{"compound": "Y3RuPd2", "space_group": "P4/mmm", "method": "r2SCAN meta-GGA", "unscreened plasma energy of free electrons [eV]": 4.78, "least unscreened plasma energy over polarisations [eV]": 4.18, "lowest plasmon [eV]": 11.49, "plasmonic quality −ε1/ε2 at 633 nm": 0.39, "sunlight absorbed by an opaque piece [%]": 39, "daylight through a 10 nm film [%]": 36}
{"compound": "Sc2ZrNi3Al3", "space_group": "Amm2", "method": "r2SCAN meta-GGA", "plasma frequency [eV]": 3.72, "rms Fermi velocity [×10⁵ m/s]": 3.67, "resistivity times mean free path [×10⁻¹⁶ Ω m²]": 14.7, "lowest plasma frequency [eV]": 2.74, "highest plasma frequency [eV]": 5.14, "resistivity times mean free path along best axis [×10⁻¹⁶ Ω m²]": 8.22}
{"compound": "ScPt9Sn2", "space_group": "P4/mmm", "method": "r2SCAN meta-GGA", "states at the Fermi level per eV per atom of its element (Sc 3d)": 0.10, "states at the Fermi level per eV per atom of its element (Pt 5d)": 0.55, "states at the Fermi level per eV per atom of its element (Sn 5s)": 0.036, "states at the Fermi level per eV per atom of its element (Sn 5p)": 0.074}
{"compound": "DyAsTe", "space_group": "Pnma", "method": "r2SCAN meta-GGA", "electrons per atom (filled shells, Dy 5d)": 2.1, "electrons per atom (filled shells, As 4s)": 1.7, "band centre from the valence band top (filled shells, As 4s) [eV]": -10.76, "electrons per atom (filled shells, As 4p)": 3.4, "band centre from the valence band top (filled shells, As 4p) [eV]": -3.09, "electrons per atom (filled shells, Te 5s)": 1.7}
{"compound": "MgZrNiPt", "space_group": "F-43m", "method": "r2SCAN meta-GGA", "wavelength (dip in reflectance) [nm]": 560, "reflectance (dip in reflectance) [%]": 39}
{"compound": "SrCaSi", "space_group": "P-62m", "method": "r2SCAN meta-GGA", "calculated band gap [eV]": 0.00}
{"compound": "C16H18RuS2", "space_group": "P-1", "method": "r2SCAN+rVV10", "electrons per atom (filled shells, Ru 4d)": 6.9, "band centre from the valence band top (filled shells, Ru 4d) [eV]": -2.27, "electrons per atom (filled shells, C 2p)": 3.1, "electrons per atom (filled shells, H 1s)": 0.7, "band centre from the valence band top (filled shells, H 1s) [eV]": -6.31, "electrons per atom (filled shells, S 3p)": 4.3}
{"compound": "K2Pd(CO3)2", "space_group": "C2/m", "method": "r2SCAN meta-GGA", "volume [Å³/atom]": 14.1}
{"compound": "RbAlAs2O7", "space_group": "P-1", "method": "r2SCAN meta-GGA", "elastic constant (C45) [GPa]": -2.7, "elastic constant (C46) [GPa]": -0.1, "elastic constant (C56) [GPa]": -1.7}
{"compound": "C10H14N2O8P2Zn2", "space_group": "P21/c", "method": "HSE06 hybrid DFT", "calculated band gap [eV]": 4.21}
{"compound": "Ca2Ni3AuGe4", "space_group": "P-4m2", "method": "r2SCAN meta-GGA", "electrons per atom (filled shells, Ge 4p)": 3.3, "band centre from the Fermi level (filled shells, Ge 4p) [eV]": -3.31}
{"compound": "K2Sr2UO6", "space_group": "C2/m", "method": "r2SCAN shifted to the HSE06 gap+SOC", "refractive index at long wavelengths": 1.74, "electronic permittivity": 3.04, "refractive index at 589 nm": 1.77, "birefringence at long wavelengths": 0.085, "birefringence at 589 nm": 0.093, "Abbe number": 35}
{"compound": "Ti2Ni2Zn3", "space_group": "R-3m", "method": "r2SCAN meta-GGA", "bulk modulus [GPa]": 132}
{"compound": "ThHf2N4", "space_group": "Cmcm", "method": "r2SCAN meta-GGA", "states at the Fermi level [per eV per atom]": 0.016}
{"compound": "CeAuIn", "space_group": "P-62m", "measured": "volume 24.27 Å³/atom (diffraction)", "method": "r2SCAN meta-GGA", "volume [Å³/atom]": 24.8}
{"compound": "Cs4MnSbCl12", "space_group": "P4/mmm", "method": "r2SCAN+U+rVV10", "mean Bader charge (Cs) [e]": 0.87, "mean Bader charge (Mn) [e]": 1.61, "mean Bader charge (Sb) [e]": 2.32, "mean Bader charge (Cl) [e]": -0.62}
{"compound": "Zn4NiSe5", "space_group": "P1", "method": "r2SCAN meta-GGA", "nearest neighbours (Ni–Se) [Å]": 2.39, "nearest neighbours (Zn–Se) [Å]": 2.44}
{"compound": "LaPdGa", "space_group": "P-62m", "method": "r2SCAN meta-GGA", "mean Bader basin volume (La) [Å³]": 21.9, "mean Bader basin volume (Pd) [Å³]": 23.4, "mean Bader basin volume (Ga) [Å³]": 19.7}
{"compound": "CaNi3In2", "space_group": "P6/mmm", "method": "r2SCAN meta-GGA", "remark": "metallic, and in good metals electrons carry most of the heat", "bulk over shear modulus": 1.81, "longitudinal sound speed [km/s]": 4.93, "transverse sound speed [km/s]": 2.78, "mean sound speed [km/s]": 3.09, "Debye temperature [K]": 354, "minimum lattice thermal conductivity [W/(m K)]": 0.86}
{"compound": "In9Ga2Sn", "space_group": "P4/mmm", "method": "r2SCAN meta-GGA", "width of hyperbolic range [eV]": 0.00, "mean interband ε2 from 800 to 2500 nm": 59}
{"compound": "Hf5Rh2In4", "space_group": "Pbam", "method": "r2SCAN meta-GGA", "nearest neighbours (Hf–Rh) [Å]": 2.66, "nearest neighbours (Rh–In) [Å]": 2.87, "nearest neighbours (Hf–Hf) [Å]": 3.05}
{"compound": "P4ON6", "space_group": "Pc", "method": "r2SCAN meta-GGA", "r2SCAN gap without the coupling [eV]": 4.98}
{"compound": "TlPF6", "space_group": "R-3m", "method": "r2SCAN shifted to the HSE06 gap", "refractive index at long wavelengths": 1.52, "electronic permittivity": 2.32, "refractive index at 589 nm": 1.54, "birefringence at long wavelengths": 0.001, "birefringence at 589 nm": 0.002, "Abbe number": 57}
{"compound": "cubic double perovskite Sr2AlSbO6", "system": "121Sb Mössbauer spectrum", "method": "r2SCAN meta-GGA", "isomer shift against InSb (Sb) [mm/s]": 9.21, "quadrupole coupling (Sb) [mm/s]": 0.00}
{"compound": "Zr4InC2As", "space_group": "P-6m2", "method": "r2SCAN meta-GGA", "nearest neighbours (Zr–C) [Å]": 2.32, "nearest neighbours (Zr–As) [Å]": 2.75, "nearest neighbours (Zr–In) [Å]": 3.18}
{"compound": "Ba4AsP2", "space_group": "I-42d", "method": "r2SCAN+rVV10", "shear modulus [GPa]": 14.6, "Young's modulus [GPa]": 38.6, "Poisson ratio": 0.32, "density [g/cm³]": 4.86, "hydrostatic bulk modulus [GPa]": 36.5, "universal anisotropy index": 0.71}
{"compound": "Sn6SbAs2Te3", "space_group": "C2/m", "method": "r2SCAN+rVV10", "mean Bader basin volume (Sn) [Å³]": 24.2, "mean Bader basin volume (Sb) [Å³]": 31.7, "mean Bader basin volume (As) [Å³]": 27.1, "mean Bader basin volume (Te) [Å³]": 35.0}
{"compound": "AgZnGa6", "space_group": "C2/m", "method": "r2SCAN meta-GGA", "interband ε2 (0.5 eV)": 178, "interband ε2 (0.75 eV)": 100, "interband ε2 (1 eV)": 77, "interband ε2 (1.25 eV)": 64, "interband ε2 (1.5 eV)": 50, "interband ε2 (2 eV)": 31}
{"compound": "Sr2MgPd4Sn3", "space_group": "P-4m2", "method": "r2SCAN meta-GGA", "resistivity times mean free path along worst axis [×10⁻¹⁶ Ω m²]": 24.6}
{"compound": "Ag3AuZn4", "space_group": "I4/mmm", "method": "r2SCAN meta-GGA", "permittivity at 633 nm (ε1)": -13, "permittivity at 633 nm (ε2)": 8.9}
{"compound": "Cs2ThPuS4", "space_group": "P2/m", "method": "r2SCAN+rVV10", "states at the Fermi level [per eV per atom]": 0.40}
{"compound": "AcCoIrO6", "space_group": "P312", "method": "r2SCAN+U", "calculated band gap [eV]": 0.46}